According to HSE06, AlBNP (P3m1, no. 156) has a theoretical minimum vertical band gap of 2.218 eV.
According to PBEsol, Ta$_{3}$TiC$_{2}$ (tantalum titanium carbide) (P3m1, no. 156) has a volume of 13.4 Å³/atom.
At the PET-OMAD-S (machine-learned potential) level, sodium azide (NaN$_{3}$) (R$\bar{3}$m, no. 166) shows an elastic stiffness coefficient c$_{11}$ of 30.87 GPa, an elastic stiffness coefficient c$_{12}$ of 11.38 GPa, an elastic stiffness coefficient c$_{13}$ of 20.39 GPa, an elastic stiffness coefficient c$_{33}$ of 88.31 GPa and an elastic stiffness coefficient c$_{44}$ of -3.44 GPa.
At the PET-MAD-S 1.6 (machine-learned potential) level, CN$_{2}$Ta$_{2}$W (P3m1, no. 156) shows a G$_{VRH}$ of 206.3 GPa, an E$_{VRH}$ of 497.4 GPa, an elastic stiffness coefficient c$_{11}$ of 526.0 GPa, an elastic stiffness coefficient c$_{12}$ of 155.9 GPa, an elastic stiffness coefficient c$_{13}$ of 121.3 GPa and an elastic stiffness coefficient c$_{33}$ of 693.8 GPa.
According to r2SCAN, CoAl$_{4}$ intermetallic (I4/m, no. 87) has a theoretical band gap of 0.00 eV.
According to r2SCAN, NbMoN$_{2}$ (niobium molybdenum nitride) (Imm2, no. 44) (remark: without LO-TO splitting) has an ω$_{max}$(Γ) of 578 cm^-1.
At the PBEsol level, RuTaAl$_{2}$ intermetallic (I4/mmm, no. 139) (on the lattice of TiTaAl2) shows an avg. NN distance r$_{NN}$ of 2.800 angstrom and an avg. NN distance at the Ru site (12 neighbors) of 2.827 angstrom.
At the r2SCAN level, RbYS$_{2}$ (rubidium yttrium sulfide) (R$\bar{3}$m, no. 166) (remark: doubtful: it includes the strain energy of another functional's geometry) shows a formation enthalpy of -2.19 eV/atom.
According to HSE06@PBE, AlBGaP$_{3}$ (P3m1, no. 156) has a theoretical minimum vertical band gap of 1.921 eV.
According to r2SCAN, NiGa$_{2}$ intermetallic (P$\bar{3}$m1, no. 164) (remark: without LO-TO splitting) has an ω$_{max}$(Γ) of 244 cm^-1.
At the PBEsol level, zinc-blende cadmium sulfide (F$\bar{4}$3m, no. 216) (-1.2% biaxial strain in the (001) plane) shows a Hill-averaged Poisson ratio of 0.375, a longitudinal sound velocity v$_{l}$ (polycrystalline) of 4.203 km/s, a S-wave velocity of the polycrystalline material of 1.878 km/s and a Debye temperature derived from elastic moduli of 216.7 K. In the lab, unstrained CdS (P63mc) shows a Poisson's ratio of 0.364 (isotropic average of measured elastic constants) and a longitudinal speed of sound of 4.5 km/s (single crystal, 300 K, piezoelectrically active mode). In the lab, unstrained CdS (hexagonal, class 6mm, P63mc) shows a transverse speed of sound of 1800 m/s, or 1.8 km/s (piezoelectrically stiffened shear mode v4D). In the lab, unstrained CdS (wurtzite, P63mc) shows a Debye temperature of 215 K (calorimetric, low-temperature limit).
According to WC, IrRhAl$_{2}$ intermetallic (P3m1, no. 156) has a theoretical band gap of 0.00 eV.
According to PBEsol, AuCu3-type Ga$_{3}$Sc (-2.25% biaxial strain in the (111) plane, other dimensions held) has a bulk resistivity × MFP, c direction of 9.029 10⁻¹⁶ Ω m², a strain-induced change in total energy of 11.02 meV per atom and a mean in-plane stress (negative in compression) of -4.862 GPa.
According to PBEsol, LiBaSb (lithium barium antimonide) (P6$_{3}$/mmc, no. 194) (remark: without LO-TO splitting) has an ω$_{max}$(Γ) of 334 cm^-1.
According to PBEsol, InAuPdSb (indium gold palladium antimonide) (P3m1, no. 156) has a ρλ perpendicular to the c-axis of 12.00 10⁻¹⁶ Ω m² and a bulk resistivity × MFP, c direction of 16.43 10⁻¹⁶ Ω m².
At the r2SCAN level, TiS (P-6m2) shows a D(E) averaged from about 0.2 eV below to about 0.2 eV above E$_{F}$ of 0.153 states/eV per atom and a ⟨v$_{F}$⟩ of 2.436 10⁵ m/s.
At the PBEsol level, Ga$_{2}$AlN$_{3}$ (gallium aluminum nitride) (P3m1, no. 156) (+1% biaxial strain in the (0001) plane) shows a bulk elastic modulus of 181 GPa.
According to r2SCAN, delafossite copper scandium oxide (R$\bar{3}$m, no. 166) has a density of 4.548 g/cc, an avg. NN distance r$_{NN}$ of 1.902 angstrom, a unit-cell parameter a of 3.224 angstrom, a c-axis lattice parameter of 17.10 angstrom and a mean separation ⟨d⟩ between scandium and its 6 closest neighbors of 2.123 angstrom. In experiments on CuScO2 (R-3m), a = 3.22, c = 17.099 Å (delafossite).
According to PBEsol, rubidium hexachloroplumbate (Rb$_{2}$PbCl$_{6}$) (Fm$\bar{3}$m, no. 225) has a formation enthalpy of -1.36 eV/atom. When Rb2PbCl6 (Fm-3m) is measured, the formation enthalpy is -1293 kJ/mol, or -1.489 eV/atom (single crystal, 298 K).
At the r2SCAN level, W$_{3}$Ag intermetallic (Cmmm, no. 65) shows a volume of 16.2 Å³/atom.
At the PBEsol level, NaMgSb (sodium magnesium antimonide) (P4/nmm, no. 129) shows a G$_{VRH}$ of 16.25 GPa, an E$_{VRH}$ of 41.03 GPa, an elastic stiffness coefficient c$_{11}$ of 64.90 GPa, an elastic stiffness coefficient c$_{12}$ of 6.86 GPa, an elastic stiffness coefficient c$_{13}$ of 15.68 GPa and an elastic stiffness coefficient c$_{33}$ of 53.11 GPa.
At the PBEsol level, Nb2TiC3 (P-3m1) (on the lattice of Hf2TiC3) shows a phonon-limited basal-plane resistivity at 300 K of 29.01 micro-ohm cm, a phonon-limited electrical resistivity ρ$_{c}$ at 300 K of 26.62 micro-ohm cm, an electron-phonon interaction constant lambda of 0.762 and a conduction-electron mean free path at 300 K of 3.551 nm.
According to SevenNet-l3i5 (machine-learned potential), B2 MoTa has a volume of 16.9 Å³/atom.
At the r2SCAN level, L11 CuPt (at 1.5 GPa) shows a volume of 13.6 Å³/atom.
At the r2SCAN level, LiCu$_{2}$Zn intermetallic (Fm$\bar{3}$m, no. 225) (remark: doubtful: it includes the strain energy of another functional's geometry) shows a formation enthalpy of -0.08 eV/atom.
According to LDA, ScCo$_{2}$Si$_{2}$ (scandium cobalt silicide) (I4/mmm, no. 139) has a D(E) averaged from about 0.4 eV below to about 0.4 eV above E$_{F}$ of 0.520 states/eV per atom.
According to LDA, zinc-blende BP (F-43m) (+1% uniaxial strain along [111]) has a volume of 11.5 Å³/atom. Experimentally, unstrained BP (F-43m) has a volume of 11.77 Å³/atom (diffraction).
According to PBE, Ru2GeHf (P4/mmm) has a formation enthalpy of -0.53 eV/atom.
According to PW91, B1 calcium sulfide (at 4 GPa) has an orientationally averaged effective hole mass (harmonic average) of 0.470 m_e.
According to PET-OMAD-S (machine-learned potential), BIn$_{3}$P$_{4}$ (P$\bar{4}$3m, no. 215) has a formation enthalpy of -0.08 eV/atom.
At the PBEsol level, aluminum (Al) (Fm$\bar{3}$m, no. 225) (+2% uniaxial strain along [001], other dimensions held) shows an avg. NN distance r$_{NN}$ of 2.838 angstrom, a minimum distance from Al to its nearest neighbors of 2.838 angstrom and a longest Al–X distance (X = first-shell neighbor) of 2.867 angstrom.
At the PBE level, CsCl-type InRh (Pm$\bar{3}$m, no. 221) shows a D(E) averaged from about 0.2 eV below to about 0.2 eV above E$_{F}$ of 0.575 states/eV per atom and a ⟨v$_{F}$⟩ of 3.765 10⁵ m/s.